K₃Lu(PO₄)₂ (P3̄), gap: HSE06, wavelength: 589, thickness: 500 by r²SCAN with independent particles and HSE06's gap, at 589 nm -> refractive index at 589 nm (for photon energies below the direct gap) 1.624, double refraction at 589 nm (if that is longer than the direct-gap wavelength) 0.008
Bi₂WO₆ (C2/m) by DFT-HSE06 -> computed Eg^dir 3.33 eV
In₂SbP (P4̄m2) by r²SCAN+rVV10 -> rigidity modulus 27 GPa, Young's modulus 69 GPa
DyHfB₄ (P6/mmm) by DFT-r2SCAN (remark: 4f moments left out) -> net spin moment 0.0 μB per atom
ilmenite AgSbO3 (R-3) by Kwant, on bands from HSE06 with spin-orbit coupling -> peak forward tunneling current density -3.1 log₁₀ of A/cm², zero-bias specific tunnel resistance 1.16 log₁₀ of Ω cm², J_tunnel at 0.3 V reverse bias 1 log₁₀ of A/cm²
SrRh₄Si₃ (P4/mmm) by G₀W₀@r²SCAN -> excited-electron lifetime at 2 eV from one-shot GW 8.9 fs, electron IMFP at 2 eV (G0W0) 4.3 nm, electron IMFP at 5 eV (G0W0) 1.3 nm, G0W0 hole lifetime at 2 eV 6.3 fs, G0W0 hole inelastic mean free path at 2 eV 1.7 nm
Zn2SnGeAs4 (I-4) by phonons at Γ and the response to a field (r²SCAN) -> static permittivity entered in the AMSET transport calculation 15.7, effective polar phonon energy 30 meV
AlTe (R3m) by HSE06+D3 -> E_f -0.4 eV atom⁻¹
Mg₃Al₂Se₆ (R3) by r²SCAN+rVV10 -> net spin moment 0.0 μB per atom
BaSr2Zn4 (Immm), (001) surface by DFT-r2SCAN -> surface energy γ 0.4 J/m2
Y₂Ni₁₂P₇ (P6̄) by r²SCAN+rVV10 -> net spin moment 0.0 μB per atom
Cd3MnTe4 (Pmm2) by r²SCAN+rVV10 (remark: without LO-TO splitting) -> highest Γ-point phonon frequency 192 1/cm
LiAsF₆·H₂O (Imma) by r²SCAN+rVV10 -> net spin moment 0.0 μB per atom
Ba₂TmCu₃O₇(001) surface (Pmmm) by DFT-r2SCAN -> surface energy γ 0.7 J/m2
La₄GeSbTe₂ (P2/m), wavelength: 633, thickness: 10 by PBEsol, for the best-conducting or the mean polarisation -> lowest plasmon energy ħω_p (highest-conductivity or averaged polarization) 0.71 eV
Sr₃Ga₄O₉ (P1̄) by DFT-HSE06 -> computed Eg^dir 4.70 eV, computed band-gap energy (incl. SOC) 4.64 eV
Y₂Ge (Cmcm) by DFT-PBEsol -> mean atomic volume 25 Å³/atom
Y₂AuSi₃ (Fddd) by DFT-r2SCAN -> intermediate-to-maximum principal plasma frequency ratio 0.96, total solar absorptance of a smooth, flat surface 49 %, daylight transmittance at a film thickness of 10 nm 21 %, −ε′/ε″ (633 nm) 0.00, R(633 nm) 52 %, absolute reflectance anisotropy between polarizations at 633 nm 2 points
Pb2MgTeO6 (Fm-3m) by DFT-r2SCAN -> mean atomic volume 13 Å³/atom [measured: volume = 12.72 Å³/atom (diffraction)]
N3SO2F (P212121) by r²SCAN+rVV10 -> computed band-gap energy 4.8 eV
Cd₂SeS (I4̄2d), temperature: 300 by r²SCAN+rVV10 -> maximum directional lattice thermal conductivity at 300 K from the Boltzmann transport equation with r2SCAN 5.95 W/m-K, average lattice thermal conductivity κL at 300 K without isotope scattering (Boltzmann transport equation, r2SCAN) 6.01 W/m-K, 4-phonon to total scattering rate ratio for heat-carrying modes (phonon BTE, r2SCAN, 300 K) 39.5 %, phonon MFP at 50% of cumulative κL at 300 K from the Boltzmann transport equation with r2SCAN 158.1 nm, a-axis lattice thermal conductivity at 300 K (r2SCAN, phonon BTE) 5.90 W/m-K, lattice thermal conductivity along the b axis at 300 K (BTE, r2SCAN) 5.90 W/m-K
KAlSb₄ (Pnma), temperature: 600, bands: hse06, carriers: electrons, doping: 19 by perturbation theory (r²SCAN) -> high-frequency dielectric constant used as input to AMSET 11.2
Cu3(PO4)2 (P-1) by Boltzmann equation in r²SCAN+U -> proportion of κ_lat due to intermode phonon tunnelling at 300 K (Boltzmann transport, r²SCAN+U) 6.21 %, mean relative phonon linewidth at 300 K (BTE, r2SCAN+U) 2.28 %
CaCdO₂ (P4/mmm), carriers: electrons by HSE06 with spin-orbit coupling where it matters, at 300 K -> m*_DOS,e (HSE06) 0.23 m_e
CaMnPF (P4/nmm) by HSE06 with independent particles -> electronic dielectric constant ε∞ (HSE06, IPA) 6.58, optical absorption coefficient at 193 nm (HSE06 bands) 92.34 per μm
MgBe₂Se₃ (Cmc2₁) by DFT-HSE06 -> computed Eg^dir 4.47 eV
AuCrO4 (P-1) by r²SCAN+U (remark: without scattering by spins) -> lattice thermal conductivity along the a axis at 300 K from the Boltzmann transport equation with r2SCAN+U 10.02 W/m-K, r2SCAN+U phonon thermal conductivity in the b direction at 300 K from the Boltzmann transport equation 11.67 W/m-K, κph ∥ c (300 K, BTE, r2SCAN with Hubbard U) 10.23 W/m-K, largest principal value of the r2SCAN+U BTE lattice thermal conductivity tensor at 300 K 15.08 W/m-K, average lattice thermal conductivity of the isotopically pure crystal at 300 K (BTE, r2SCAN+U) 11.38 W/m-K
zinc-blende AlAs (F-43m) by r²SCAN+rVV10 -> net spin moment 0.0 μB per atom
Na2Se2O7 (P-1), (101) surface by DFT-r2SCAN -> surface energy γ 0.2 J/m2
Na₂Zn₂O₃ (P2₁/c) by DFT-r2SCAN -> a-axis lattice thermal conductivity at 300 K (r2SCAN, phonon BTE) 2.47 W/m-K, lattice thermal conductivity along the b axis at 300 K (BTE, r2SCAN) 1.97 W/m-K, phonon thermal conductivity along the c axis at 300 K from r2SCAN Boltzmann transport calculations 1.88 W/m-K, phonon MFP at 50% of cumulative κL at 300 K from the Boltzmann transport equation with r2SCAN 3.1 nm, average lattice thermal conductivity κL at 300 K without isotope scattering (Boltzmann transport equation, r2SCAN) 2.15 W/m-K, 4-phonon to total scattering rate ratio for heat-carrying modes (phonon BTE, r2SCAN, 300 K) 23.6 %
LaVO₃ (Pnma) by r²SCAN+U, with HSE06's ε∞ -> highest Γ-point phonon frequency including LO–TO splitting 708 1/cm
rucklidgeite (PbBi₂Te₄) (R3̄m) by r²SCAN+rVV10 -> mean atomic volume 35 Å³/atom